DFT results

According to BEEF-vdW, Ti3Nb3Ge4 in Amm2 (-2% biaxial strain in the (001) plane) has a mean atomic volume of 16.1 Å3/atom.

According to PBEsol, InGa6N7 in R3 has a mean atomic volume of 11.9 Å3/atom.

At the MACE-MPA-0 (machine-learned potential) level, tricobalt boride in I-42m shows a mean atomic volume of 9.3 Å3/atom. In the lab, Co3B (Pnma) shows a volume of 9.54 Å³/atom (diffraction).

According to LDA, La2Cu2Au3 in C2/m has a mean atomic volume of 19.5 Å3/atom.

At the PET-MAD-S 1.6 (machine-learned potential) level, HfTiGe2O8 in I-4 ((001) in-plane biaxial strain of +0.8%) shows a mean atomic volume of 10.0 Å3/atom.

According to PET-MAD-S 1.6 (machine-learned potential), Mg4AgAl3 in P4/mmm has a mean atomic volume of 18.7 Å3/atom.

At the rVV10 level, C10H18Br2N4S2Sn in P-1 (+1.2% [010] uniaxial strain) (remark: doubtful: the cells may differ in a second way, such as a distortion that only some of them made, so their differences needn't come from the stated change) shows a mean atomic volume of 11.3 Å3/atom. As measured, unstrained C10H18Br2N4S2Sn (P-1) has a volume of 11.75 Å³/atom (293 K, diffraction).

At the PET-OMat-S (machine-learned potential) level, BaEr2MnO5 in Immm shows a mean atomic volume of 14.4 Å3/atom.

At the BEEF-vdW level, WMo2S6 in P-6m2 shows a mean atomic volume of 19.9 Å3/atom.

According to r2SCAN, neptunium(III) chloride in P63/m has a mean atomic volume of 25.6 Å3/atom. As measured, it has a volume of 25.36 Å³/atom (diffraction).

According to LDA, Cu3Au-type PtNi3 ((111) in-plane biaxial strain of +2%) has a mean atomic volume of 11.6 Å3/atom.

At the GAM level, Hf3ScSb2 in P-4m2 shows a mean atomic volume of 21.5 Å3/atom.

According to PET-OMat-S (machine-learned potential), RhPtNiGa in F-43m ((110) in-plane biaxial strain of +0.75%) has a mean atomic volume of 13.8 Å3/atom.

At the PBEsol level, Sc3CoAg2 in P4/mmm shows a mean atomic volume of 17.7 Å3/atom.

At the PET-OMat-S (machine-learned potential) level, NiAg5 in Cmmm shows a mean atomic volume of 16.6 Å3/atom.

According to r2SCAN, Zr3TaC2 in Pm has a mean atomic volume of 16.3 Å3/atom.

At the MS-PBEl level, LaPtPdAl2 in P4/nmm shows a mean atomic volume of 19.5 Å3/atom.

At the r2SCAN+D3(BJ) level, C10H6F2N4 in P-1 (remark: doubtful: the cell isn't fully relaxed) shows a mean atomic volume of 10.1 Å3/atom. Experiment gives it a volume of 10.78 Å³/atom (293 K, diffraction).

According to r2SCAN, MgPb2Hg2Te5 in Imm2 has a mean atomic volume of 39.8 Å3/atom.

At the vdW-DF3-opt2 level, HfPd5Al4 in P4/mmm shows a mean atomic volume of 14.9 Å3/atom.

At the r2SCAN level, SnSi2O6 in C222 shows a mean atomic volume of 16.2 Å3/atom.

According to PBEsol, In5AsSb4 in R-3m (under 2 GPa) has a mean atomic volume of 25.7 Å3/atom.

At the PBEsol level, Cd2TaN3 in C2/m (+1.6% [100] uniaxial strain) shows a mean atomic volume of 12.5 Å3/atom.

At the PBEsol level, Nb6NiBi2 in P-62m shows a mean atomic volume of 18.6 Å3/atom.